Computed values

Li2O (Fm-3m), +1.6% biaxial strain in the (111) plane by DFT (PBEsol) → length of lattice vector a 4.622 Å, theoretical density 2.011 g/cm^3, average nearest-neighbor distance ⟨dNN⟩ 1.970 Å, shortest bond length from O to its first coordination sphere 1.970 Å, maximum first-shell O–neighbour separation r_max 2.011 Å, out-of-plane strain ε⊥ for the (111) orientation -0.864 % [measured: unstrained Li2O (CaF2 type, Fm-3m): density = 2.013 g/cm³; unstrained Li2O (Fm-3m): a = 4.61 Å (300 K, neutron diffraction)]
rhombohedral Bi1 Na2 Nb1 O6 (R3, No. 146) by DFT (PBEsol) → length of lattice vector a 5.580 Å, unit cell dimension c 13.83 Å, theoretical density 5.930 g/cm^3, average nearest-neighbor distance ⟨dNN⟩ 2.055 Å
rhombohedral Ag1 Al2 Cd4 Ir1 (R3m, No. 160) by DFT (PBEsol) → length of lattice vector a 4.368 Å, unit cell dimension c 28.05 Å, theoretical density 8.638 g/cm^3, average nearest-neighbor distance ⟨dNN⟩ 2.694 Å, shortest bond length from Ag to its first coordination sphere 2.819 Å, maximum first-shell Ag–neighbour separation r_max 2.948 Å
orthorhombic Hf2 Nb1 Si4 Ti1 (Pmmm, No. 47), ε_biax = -0.8% in the (100) plane by DFT (PBEsol) → length of lattice vector a 3.737 Å, b-axis length 4.502 Å, unit cell dimension c 7.489 Å, theoretical density 8.040 g/cm^3, average nearest-neighbor distance ⟨dNN⟩ 2.619 Å, shortest bond length from Si to its first coordination sphere 2.578 Å
SnGe (Imm2), +3.6% uniaxial strain along [010] by r2SCAN meta-GGA → length of lattice vector a 4.310 Å, b-axis length 4.490 Å, unit cell dimension c 18.21 Å, theoretical density 5.409 g/cm^3, average nearest-neighbor distance ⟨dNN⟩ 2.629 Å, shortest bond length from Sn to its first coordination sphere 2.656 Å
rhombohedral Al2 Ga3 Sb5 (R3m, No. 160), 6 GPa by DFT (PBE) → length of lattice vector a 4.255 Å, unit cell dimension c 52.05 Å, theoretical density 5.322 g/cm^3, average nearest-neighbor distance ⟨dNN⟩ 2.602 Å, shortest bond length from Ga to its first coordination sphere 2.597 Å, maximum first-shell Ga–neighbour separation r_max 2.604 Å
TiPO3, sheet by DFT (PBEsol) → length of lattice vector a 4.859 Å, average nearest-neighbor distance ⟨dNN⟩ 1.678 Å, thickness t measured between outermost atomic centres 2.788 Å
tetragonal Hf2 O8 Ti1 Zr1 (P-42m, No. 111) by DFT (PBEsol) → length of lattice vector a 5.024 Å, unit cell dimension c 5.037 Å, theoretical density 8.151 g/cm^3, average nearest-neighbor distance ⟨dNN⟩ 1.989 Å
tetragonal BaSrTi2O6 (BST50) (P4/mmm, No. 123), P4/mmm ordering, 33% unlike pairs by DFT (PBEsol) → length of lattice vector a 3.931 Å, unit cell dimension c 7.856 Å, theoretical density 5.701 g/cm^3, average nearest-neighbor distance ⟨dNN⟩ 2.116 Å
TlAsGe2N4 (I-4), at 8 GPa by DFT (PBEsol) → length of lattice vector a 5.336 Å, unit cell dimension c 7.064 Å, theoretical density 7.934 g/cm^3, average nearest-neighbor distance ⟨dNN⟩ 1.988 Å, shortest bond length from N to its first coordination sphere 1.865 Å, maximum first-shell N–neighbour separation r_max 1.896 Å
monoclinic Ge2 Ni1 Si2 Ti1 (C2, No. 5) by DFT (PBEsol) → length of lattice vector a 4.837 Å, b-axis length 8.049 Å, unit cell dimension c 4.963 Å, theoretical density 6.049 g/cm^3, average nearest-neighbor distance ⟨dNN⟩ 2.560 Å, β (conventional cell) 118.9 degrees
ZnO (F-43m) by DFT-LDA → length of lattice vector a 4.504 Å, theoretical density 5.916 g/cm^3, average nearest-neighbor distance ⟨dNN⟩ 1.950 Å [measured: a = 4.463 Å (zinc blende); ZnO (hexagonal, P63mc): density = 5606 kg/m³ (293 K)]
trigonal TiO2 (titanium dioxide) (P3221, No. 154), ε_biax = +1.6% in the (0001) plane by DFT (PBE) → length of lattice vector a 5.841 Å, unit cell dimension c 6.183 Å, theoretical density 2.178 g/cm^3, average nearest-neighbor distance ⟨dNN⟩ 1.824 Å, shortest bond length from Ti to its first coordination sphere 1.824 Å, maximum first-shell Ti–neighbour separation r_max 1.824 Å [measured: unstrained TiO2 (rutile, P42/mnm): density = 4.25 g/cm³ (synthetic)]
phenacite-type germanium nitride by DFT (PBE) → length of lattice vector a 8.157 Å, unit cell dimension c 3.124 Å, theoretical density 5.054 g/cm^3, average nearest-neighbor distance ⟨dNN⟩ 1.860 Å [measured: a = 8.038, c = 3.074 Å (powder); Ge3N4 (phase not stated): density = 5.2 g/cm³]
Y2Hf2O5Se2 (I4/mmm), at 4 GPa by r2SCAN meta-GGA → length of lattice vector a 3.903 Å, unit cell dimension c 24.02 Å, theoretical density 7.015 g/cm^3, average nearest-neighbor distance ⟨dNN⟩ 2.244 Å
Ba2TiSnO6 (P4mm), -1% biaxial strain in the (001) plane by DFT (PBE) → length of lattice vector a 5.715 Å, unit cell dimension c 4.238 Å, theoretical density 6.445 g/cm^3, average nearest-neighbor distance ⟨dNN⟩ 2.144 Å, shortest bond length from Ti to its first coordination sphere 1.814 Å, maximum first-shell Ti–neighbour separation r_max 1.980 Å
monoclinic Cr4 Mo3 N8 Zr1 (Cm, No. 8) by DFT (PBEsol) → length of lattice vector a 22.05 Å, b-axis length 2.802 Å, unit cell dimension c 4.854 Å, theoretical density 7.930 g/cm^3, average nearest-neighbor distance ⟨dNN⟩ 2.046 Å, β (conventional cell) 102.5 degrees
CdZn4Te5 (I-4m2), at 2 GPa by DFT (PBEsol) → length of lattice vector a 4.289 Å, unit cell dimension c 30.50 Å, theoretical density 5.991 g/cm^3, average nearest-neighbor distance ⟨dNN⟩ 2.616 Å, shortest bond length from Te to its first coordination sphere 2.598 Å, maximum first-shell Te–neighbour separation r_max 2.753 Å
orthorhombic Ge1 O6 Si2 (C222, No. 21), ε_[010] = +1.5%, uniaxial by DFT (PBE) → length of lattice vector a 5.189 Å, b-axis length 9.279 Å, unit cell dimension c 5.678 Å, theoretical density 2.731 g/cm^3, average nearest-neighbor distance ⟨dNN⟩ 1.648 Å, shortest bond length from O to its first coordination sphere 1.630 Å
Mn3Ni3SbP2 (P-6) by DFT (PBE) → length of lattice vector a 6.124 Å, unit cell dimension c 3.530 Å, theoretical density 7.598 g/cm^3, average nearest-neighbor distance ⟨dNN⟩ 2.352 Å
tetragonal B2 Ga2 In1 P5 (I-4m2, No. 119), ε_biax = +1% in the (001) plane by DFT (PBEsol) → length of lattice vector a 3.613 Å, unit cell dimension c 26.64 Å, theoretical density 4.112 g/cm^3, average nearest-neighbor distance ⟨dNN⟩ 2.189 Å, shortest bond length from P to its first coordination sphere 2.081 Å, maximum first-shell P–neighbour separation r_max 2.317 Å
monoclinic Al3 Ga2 (C2/m, No. 12), ε_biax = -2.4% in the (001) plane by DFT (PBE) → length of lattice vector a 9.267 Å, b-axis length 2.875 Å, unit cell dimension c 7.169 Å, theoretical density 4.318 g/cm^3, average nearest-neighbor distance ⟨dNN⟩ 2.794 Å, shortest bond length from Ga to its first coordination sphere 2.786 Å
Na2TaNbO6 (P4/mmm) by DFT (PBE) → length of lattice vector a 3.975 Å, unit cell dimension c 7.950 Å, theoretical density 5.496 g/cm^3, average nearest-neighbor distance ⟨dNN⟩ 2.147 Å, shortest bond length from Ta to its first coordination sphere 1.988 Å, maximum first-shell Ta–neighbour separation r_max 1.994 Å
rhombohedral Ga1 In1 O6 Zn3 (R3m, No. 160), ε_[0001] = +1.5%, uniaxial by DFT (PBE) → length of lattice vector a 3.324 Å, unit cell dimension c 42.68 Å, theoretical density 5.813 g/cm^3, average nearest-neighbor distance ⟨dNN⟩ 2.013 Å, shortest bond length from O to its first coordination sphere 1.919 Å, maximum first-shell O–neighbour separation r_max 2.221 Å
orthorhombic Mo1 O9 W2 (Cmmm, No. 65) by DFT (PBEsol) → length of lattice vector a 7.393 Å, b-axis length 12.77 Å, unit cell dimension c 3.796 Å, theoretical density 5.629 g/cm^3, average nearest-neighbor distance ⟨dNN⟩ 1.898 Å
orthorhombic Al3 Pt5 (Pbam, No. 55), ε_biax = +1.2% in the (001) plane by DFT (PBEsol) → length of lattice vector a 5.475 Å, b-axis length 10.89 Å, unit cell dimension c 3.900 Å, theoretical density 15.09 g/cm^3, average nearest-neighbor distance ⟨dNN⟩ 2.583 Å, shortest bond length from Pt to its first coordination sphere 2.554 Å [measured: Al3 Pt5 (Ge3Rh5 type, Pbam): a = 5.417, b = 10.704, c = 3.956 Å (powder XRD with LaB6 standard, on the paper's own axes); unstrained Al3 Pt5 (Pbam): density = 15.342 g/cm³ (X-ray)]
Bi1 Sb1 Te3, 2D slab by DFT (PBEsol) → length of lattice vector a 4.290 Å, average nearest-neighbor distance ⟨dNN⟩ 3.039 Å, thickness t measured between outermost atomic centres 7.432 Å
ZrO2 (P42/nmc), +2% uniaxial strain along [110] by DFT (PBEsol) → length of lattice vector a 3.614 Å, unit cell dimension c 5.163 Å, theoretical density 6.070 g/cm^3, average nearest-neighbor distance ⟨dNN⟩ 2.083 Å, shortest bond length from O to its first coordination sphere 2.083 Å, maximum first-shell O–neighbour separation r_max 2.083 Å [measured: unstrained ZrO2 (tetragonal, P42/nmc): a = 5.11 Å (face-centred fluorite-type cell), density = 6.1 g/cm³ (theoretical density)]
S1 Se7 Sn2 Zr2, 2D slab by DFT (PBEsol) → length of lattice vector a 7.390 Å, b-axis length 13.27 Å, average nearest-neighbor distance ⟨dNN⟩ 2.632 Å, thickness t measured between outermost atomic centres 3.252 Å
rhombohedral Al1 Ga2 In1 Se6 (R3, No. 146), ε_biax = -0.8% in the (0001) plane by DFT (PBEsol) → length of lattice vector a 6.508 Å, unit cell dimension c 17.82 Å, theoretical density 5.756 g/cm^3, average nearest-neighbor distance ⟨dNN⟩ 2.528 Å, shortest bond length from Se to its first coordination sphere 2.507 Å, maximum first-shell Se–neighbour separation r_max 2.838 Å
tetragonal Li2 Se2 V1 (P-4m2, No. 115), P-4m2 ordering, 67% unlike pairs by DFT (PBEsol) → length of lattice vector a 4.162 Å, unit cell dimension c 5.922 Å, theoretical density 3.605 g/cm^3, average nearest-neighbor distance ⟨dNN⟩ 2.525 Å
γ-CuBr (F-43m), -1% biaxial strain in the (111) plane by DFT (PBE) → length of lattice vector a 5.700 Å, theoretical density 5.146 g/cm^3, average nearest-neighbor distance ⟨dNN⟩ 2.464 Å, shortest bond length from Cu to its first coordination sphere 2.464 Å, maximum first-shell Cu–neighbour separation r_max 2.470 Å [measured: unstrained CuBr (cubic, F-43m): a = 5.68 Å; unstrained CuBr (zincblende, F-43m): density = 5.169 g/cm³ (single crystal, 300 K, X-ray density)]